DFT results

With PBEsol, we obtain for a thin film exposing the (110) face of Y<sub>2</sub>NiZn (about 10 Å thick) a lattice constant a of 4.833 Å, a lattice constant b of 6.892 Å, a mean distance to the nearest neighbour of 2.750 Å and a height between the outermost atoms of 7.380 Å. Calculations on CaMgGe (space group P4/nmm) with HSE06 yield a lattice constant a of 4.409 Å, a lattice constant c of 7.351 Å, a density of 3.184 g/cm³, a mean distance to the nearest neighbour of 2.894 Å and a mean distance from Ge to its 9 nearest neighbours of 3.019 Å. Calculations on Ir substituting for Pt in PtAl5 (space group I4/mcm) (1 in 4) with r2SCAN yield a lattice constant a of 6.377 Å, a lattice constant c of 9.860 Å, a mean distance from the doped site to its 10 nearest neighbours of 2.588 Å and a change in volume per atom of -0.260 %. With r2SCAN, we obtain for BaSrRhO<sub>3</sub> (space group C2/m, #12) a lattice constant a of 13.72 Å, a lattice constant b of 3.861 Å, a lattice constant c of 7.582 Å, a density of 6.464 g/cm³, a mean distance to the nearest neighbour of 2.195 Å and a β of the conventional cell of 105.9 °. Calculations on a thin film exposing the (10-10) face of MgYTl (about 13 Å thick) with PBEsol yield a lattice constant a of 4.600 Å, a lattice constant b of 7.459 Å, a mean distance to the nearest neighbour of 2.979 Å and a height between the outermost atoms of 11.62 Å. In experiments on LiFeSi2O6 (C2/c), a = 9.664, b = 8.66, c = 5.293 Å (powder, 295 K, X-ray diffraction, on the paper's own axes). Calculations on LiFeSi2O6 (space group C2/c) with HSE06 (remark: not the ground state) yield a lattice constant a of 9.710 Å, a lattice constant b of 8.722 Å and a lattice constant c of 5.305 Å. With r2SCAN+rVV10, we obtain for Sb at the Hf position in 1T-hafnium(IV) telluride (1 in 9) a lattice constant a of 4.018 Å, a lattice constant c of 6.699 Å, a mean distance from the doped site to its 6 nearest neighbours of 2.996 Å and a change in volume per atom of 1.259 %. Calculations on Sr at the Ba position in BaLa<sub>2</sub>O<sub>4</sub> (space group Fd-3m, #227) (1 in 4) with r2SCAN yield a lattice constant a of 10.45 Å, a mean distance from the doped site to its 4 nearest neighbours of 2.493 Å and a change in volume per atom of -1.237 %. Calculations on Al at the B position in perovskite-type LaRh<sub>3</sub>B (12.5% Al) with r2SCAN yield a lattice constant a of 4.298 Å, a mean distance from the doped site to its 6 nearest neighbours of 2.316 Å and a change in volume per atom of 2.711 %. With r2SCAN, we obtain for Se at the S position in MgZn<sub>3</sub>STe<sub>3</sub> (space group Amm2, #38) (1 in 4) a lattice constant a of 4.270 Å, a lattice constant b of 8.556 Å, a lattice constant c of 12.10 Å, a mean distance from the doped site to its 4 nearest neighbours of 2.566 Å and a change in volume per atom of 0.818 %. Calculations on Mo at the Cr position in HfCrRuAl (space group F-43m, #216) (1 in 8) with r2SCAN yield a lattice constant a of 6.294 Å, a mean distance from the doped site to its 8 nearest neighbours of 2.730 Å and a change in volume per atom of 0.746 %. Experimentally, CsVI3 (P63/mmc) has a = 8.124, c = 6.774 Å (BaNiO3 type, 293 K, neutron powder diffraction). With HSE06, we obtain for CsVI<sub>3</sub> (space group P6<sub>3</sub>/mmc, #194) (remark: not the ground state) a lattice constant a of 8.277 Å and a lattice constant c of 7.006 Å. Calculations on Pd substituting for Au (site 1 of 2) in Sr4Au3Bi (space group I4/mmm) (1 in 15) with r2SCAN yield a lattice constant a of 5.542 Å, a lattice constant c of 15.40 Å, a mean distance from the doped site to its 8 nearest neighbours of 3.351 Å and a change in volume per atom of -0.331 %. Calculations on TiCo<sub>15</sub>Al<sub>16</sub> (space group Fm-3m, #225) with r2SCAN (remark: doubtful) yield a lattice constant a of 11.44 Å. Calculations on B substituting for Ga in beta-GaSe (space group P63/mmc) (1 in 16) with r2SCAN+D3(BJ) yield a lattice constant a of 3.725 Å, a lattice constant c of 16.01 Å, a mean distance from the doped site to its 4 nearest neighbours of 2.148 Å and a change in volume per atom of -2.198 %. With r2SCAN, we obtain for Te at the S position in Na<sub>5</sub>Co<sub>2</sub>S<sub>4</sub>Br (space group Imm2, #44) (1 in 12) a lattice constant a of 9.197 Å, a lattice constant b of 9.177 Å, a lattice constant c of 6.264 Å, a mean distance from the doped site to its 2 nearest neighbours of 2.593 Å and a change in volume per atom of 3.068 %. With PBEsol, we obtain for Bi substituting for As in LiFeAs2O7 (space group C2) (1 in 6) a lattice constant a of 6.700 Å, a lattice constant b of 8.225 Å, a lattice constant c of 4.889 Å, a mean distance from the doped site to its 4 nearest neighbours of 2.049 Å and a change in volume per atom of 1.425 %. With r2SCAN, we obtain for H at the O position in corundum-type vanadium trioxide (space group R-3c, #167) (16.7% H) a lattice constant a of 5.051 Å, a lattice constant c of 13.77 Å, a mean distance from the doped site to its 4 nearest neighbours of 2.040 Å and a change in volume per atom of 0.600 %. With HSE06, we obtain for Se at the S position (next to 4 Bi) in CsCuBi<sub>2</sub>S<sub>4</sub> (space group P2<sub>1</sub>/m, #11) (1 in 16) (remark: doubtful: the cells may differ in a second way, such as a distortion that only some of them made, so their differences needn't come from the stated change) a lattice constant a of 4.136 Å, a lattice constant b of 14.42 Å, a lattice constant c of 7.442 Å and a change in volume per atom of 1.952 %. Measurements on KAuI4 (P21/c) find a = 9.686, b = 7.045, c = 13.932 Å (diffraction, on the paper's own axes). With r2SCAN, we obtain for KAuI<sub>4</sub> (potassium tetraiodoaurate(III)) (space group P2<sub>1</sub>/c, #14) a lattice constant a of 9.976 Å, a lattice constant b of 7.079 Å and a lattice constant c of 14.30 Å. Calculations on Ag substituting for Au in PdAu (space group R-3m) (1 in 16) with r2SCAN yield a lattice constant a of 2.852 Å, a lattice constant c of 13.82 Å, a mean distance from the doped site to its 12 nearest neighbours of 2.837 Å and a change in volume per atom of -0.087 %. With HSE06, we obtain for Zn<sub>7</sub>S<sub>4</sub>Se<sub>3</sub> (space group Cm, #8) a lattice constant a of 17.07 Å, a lattice constant b of 3.921 Å and a lattice constant c of 9.595 Å. With r2SCAN, we obtain for ZrZnInAl (space group Pmmm, #47) a lattice constant a of 4.138 Å, a lattice constant b of 4.167 Å and a lattice constant c of 4.254 Å. Experimentally, MnCoGe (P63/mmc) has a = 4.087, c = 5.316 Å (hexagonal Ni2In-type, X-ray diffraction). With r2SCAN, we obtain for hexagonal MnCoGe (space group P63/mmc) a lattice constant a of 4.067 Å and a lattice constant c of 5.334 Å.